DFT results

1. Ga3B2P3Sb2 [R3m], under an applied pressure of 8 GPa: DFT-LDA computed band gap 0.00 eV
2. 2H-CuScO2 [P63/mmc]: HSEsol computed band gap 3.71 eV; vs experimental value: CuScO2 (phase not stated): band gap = 3.5 eV
3. Zn3Pt4Ge3 [P2/m]: LDA (VWN) computed band gap 0.00 eV
4. TaBiPb2O6 [Fm-3m]: HSE06@PBE computed band gap 1.26 eV
5. ZnMg3S3Se [Pm]: PBE0 computed band gap 4.45 eV
6. HfSnO4 [P21/c]: HSE06@PBE computed band gap 4.04 eV
7. GaIn2B3Sb6 [P3m1]: HSEsol computed band gap 0.00 eV
8. Zn3MgO4 [P3m1], under uniaxial strain of -3% in the [0001] direction: PBE0@PBE computed band gap 3.80 eV; vs experimental value: Zn3MgO4 (alloy, P63mc): band gap = 3.83 eV (film, optical absorption)
9. NiTe, ultrathin sheet, under an in-plane biaxial strain of +1.2%: r2SCAN meta-GGA computed band gap 0.00 eV
10. ZrO2 [P4_2/nmc], under uniaxial strain of +2% in the [001] direction: HSE06@PBE computed band gap 6.17 eV; vs experimental value: unstrained ZrO2 (tetragonal, P42/nmc): band gap = 5.8 eV
11. Bi2O2Te [I4/mmm]: r2SCAN+D4 computed band gap 0.17 eV
12. BiAgCs2IBr5 [I4mm], under an applied pressure of 6 GPa: DFT (PBEsol) computed band gap 0.69 eV
13. SnGe2SeTe2 [P3m1], -1.5% isotropic strain within the (0001) plane: HSE06@PBE computed band gap 0.41 eV
14. Rh2O3(II)-type In2O3: r2SCAN meta-GGA computed band gap 1.55 eV; vs experimental value: In2O3 (cubic, Ia-3): band gap = 2.8 eV (direct)
15. Sn3S2Se [P-3m1], +1% uniaxial strain along [11-20]: WC computed band gap 0.00 eV
16. SnSi3 [P-4m2]: WC computed band gap 0.23 eV
17. Sr2AlTaO6 [P4/mmm]: HSE06@PBE computed band gap 2.98 eV
18. Sn4S2TeSe [Pm], +2.4% isotropic strain within the (001) plane: HSE06@PBE (remark: doubtful: the step to a band edge, which was taken from another method's bands, may not hold here) computed band gap 1.20 eV
19. In2PCl [P-6m2], under an applied pressure of 1 GPa: HSE06@PBE computed band gap 0.85 eV
20. SnSi3O8 [Cmmm], +2.4% uniaxial strain along [100], other dimensions held: HSE06@PBE computed band gap 5.12 eV
21. SnZnO2 [P4mm]: HSE06@PBE computed band gap 2.23 eV
22. monoclinic WP2, +4.5% shear, axes [010] and [001]: DFT (PBEsol) computed band gap 0.00 eV; vs experimental value: unstrained WP2 (Cmc21): band gap = 0 eV (a metal, no gap)
23. ScSbSeTe2 [P2_1/m], -4.5% (001) biaxial strain, out-of-plane dimension fixed: TASK computed band gap 1.11 eV
24. tetragonal perovskite TiPbO3, uniaxial [001] strain of -2.25%, laterally clamped: PBE0 computed band gap 3.87 eV
25. CsCl-type SiRu [Pm-3m], +1.6% biaxial strain in the (001) plane, other dimensions held: DFT (PBEsol) computed band gap 0.00 eV; vs experimental value: unstrained SiRu (P213): band gap = 0.26 eV (electrical transport)
26. Ge2SbAsTe5 [P3m1], -1.5% biaxial strain in the (0001) plane: HSE06@PBE computed band gap 0.31 eV
27. cubic ZrBaO3 [Pm-3m], relaxed from orthorhombic Amm2: WC computed band gap 3.00 eV; vs experimental value: band gap = 4.74 eV (cubic perovskite, UV-visible transmittance)
28. NbTaNa2O6 [Fm-3m]: r2SCAN meta-GGA computed band gap 2.37 eV
29. ScYLa2O6 [P3m1]: DFT (PBE) computed band gap 3.58 eV
30. Zr2CN [R-3m], -1.5% isotropic strain within the (0001) plane: r2SCAN meta-GGA computed band gap 0.00 eV
31. ZrSi3C3Sn [P3m1]: DFT (PBE) computed band gap 0.00 eV
32. In5Ag4Au3 [P3m1], +1% isotropic strain within the (0001) plane: DFT-LDA computed band gap 0.00 eV